1. Sr2BiNbO6 (Pmm2): HSE06@PBE calculated direct band gap 3.185 eV
2. Fe3RuSi4 (R3): DFT-LDA formation energy per atom -0.68 eV atom⁻¹
3. ZrFe2BaO6 (P4/mmm): DFT (PBE) electronic DOS in a window of about ±0.2 eV centered on the Fermi energy 0.522 states/eV per atom, spin polarization around the Fermi energy -62.12 %, maximum local spin moment 2.182 μ_B
4. hafnium titanate (I-4m2), (001) biaxial strain, ε∥ = +2%, ε⊥ = 0: DFT (PBEsol) average nearest-neighbor distance 2.000 Å, shortest bond length from O to its first coordination sphere 1.976 Å, longest O–X distance (X = first-shell neighbor) 2.130 Å
5. WNbSi4 (Amm2), -1.2% biaxial strain parallel to (010): DFT (r2SCAN) (remark: doubtful) strain-induced change in total energy 4.722 meV/atom
6. Ga4TeSeS2 (Fmm2): MACE-MPA-0 (machine-learned potential) mean atomic volume 25.3 Å^3/atom
7. willemite-II silicon nitride, -1% biaxial strain parallel to (001): PBE0@PBE calculated direct band gap 6.446 eV [expt.: unstrained Si3N4 (γ, spinel, Fd-3m): band gap 5.05 eV]
8. In3Au7 (C2): PET-OMat-S (machine-learned potential) (remark: without LO-TO splitting) highest optical phonon frequency at Γ 145 cm-1
9. elpasolite cesium sodium yttrium chloride: vdW-DF2 calculated electronic band gap 4.84 eV
10. W2NbCN2 (P-6m2), -0.8% biaxial strain parallel to (0001): DFT (PBE) electronic DOS in a window of about ±0.2 eV centered on the Fermi energy 0.292 states/eV per atom
11. CuIn (Pm-3m): PBE+D3 (remark: doubtful) average Fermi velocity 11.31 10⁵ m/s
12. InSc4N5 (Immm), uniaxially strained by +2.4% along [001]: PET-MAD-S 1.6 (machine-learned potential) mean atomic volume 11.7 Å^3/atom
13. 2H-tungsten diselenide, -3% biaxial strain parallel to (0001): r2SCAN+rVV10 mean atomic volume 19.7 Å^3/atom [expt.: unstrained WSe2 (P63/mmc): volume 20.15 Å³/atom (diffraction)]
14. GaBNP (P-6m2), (0001) biaxial strain, ε∥ = +1%, ε⊥ = 0: PBE+D3(BJ) (remark: without LO-TO splitting) highest optical phonon frequency at Γ 929 cm-1
15. CoCdO2 (Pmmm), keeping the CdMnO2 lattice: DFT (PBE) net magnetization 0.00 μ_B/atom
16. Sn3HgS4 (R-3m): DFT (PBE) mean atomic volume 24.1 Å^3/atom
17. cubic perovskite barium zirconate, (111) biaxial strain, ε∥ = +2%, ε⊥ = 0: DFT (PBE) (remark: without LO-TO splitting) highest optical phonon frequency at Γ 435 cm-1 [expt.: unstrained BaZrO3 (cubic perovskite, Pm-3m): highest zone-centre phonon 516 cm⁻¹ (single crystal, infrared reflectivity with Kramers-Kronig analysis)]
18. Pb3CdTeSe3 (Cm): DFT (PBE) (remark: without LO-TO splitting) highest optical phonon frequency at Γ 151 cm-1
19. WHfO5 (Pmn2_1), (100) biaxial strain, ε∥ = +2%, ε⊥ = 0: DFT (PBE) calculated direct band gap 1.066 eV
20. Ni2Co2SiGe (P3m1): SevenNet-l3i5 (machine-learned potential) C44 36.83 GPa
21. Ru4LaP12 (Im-3), -1% biaxial strain parallel to (001): optB88-vdW electronic DOS in a window of about ±0.4 eV centered on the Fermi energy 0.183 states/eV per atom, strain-induced change in total energy 3.243 meV/atom, avg. in-plane stress (+ = tension) -3.345 GPa
22. Ba2HfSi2O8 (P4bm): r2SCAN+rVV10 effective mass of electrons 0.50 m₀
23. Ga2SeS, 2D slab, both in-plane lattice constants changed by +2%: DFT (PBEsol) (remark: doubtful) ionisation energy 6.12 eV
24. sodium chromite (C2/m): hybrid DFT (HSE06) calculated electronic band gap 4.71 eV
25. yttrium tantalate (P2_1): revPBE effective mass of electrons 1.38 m₀
26. Cd2Si2As3I3 (Cm): rev-vdW-DF2 ρ 5.482 g/cm3, average nearest-neighbor distance 2.683 Å, lattice parameter a 20.94 Å, b-axis lattice constant 3.833 Å, length of lattice vector c 6.799 Å, angle between the a and c axes of the conventional cell 100.3 degrees
27. boron arsenide (Fm-3m): PET-OMAD-S (machine-learned potential) energy relative to zinc blende 810.4 meV/atom
28. CdPbSe2 (P3m1), keeping the PbCdS2 lattice: DFT (PBE) calculated direct band gap 1.323 eV
29. GaIn3AsSb3 (Pmm2), under +1.8% shear between [100] and [010]: DFT (r2SCAN) strain-induced change in total energy 0.505 meV/atom, shearing stress 0.286 GPa
30. SiGe (Ama2), +2% uniaxial strain along [010], other dimensions held: Tersoff (force field) lowest zone-center optical phonon frequency (negative if imaginary) 125.1 cm-1
31. In2GaNAs2 (P3m1): RPBE mean atomic volume 24.1 Å^3/atom
32. Ag2InGaTe4 (Fmm2), +3.6% uniaxial strain along [010]: DFT-LDA strain-induced change in total energy 5.111 meV/atom, longitudinal stress in uniaxial tension (+) or compression (−) 1.488 GPa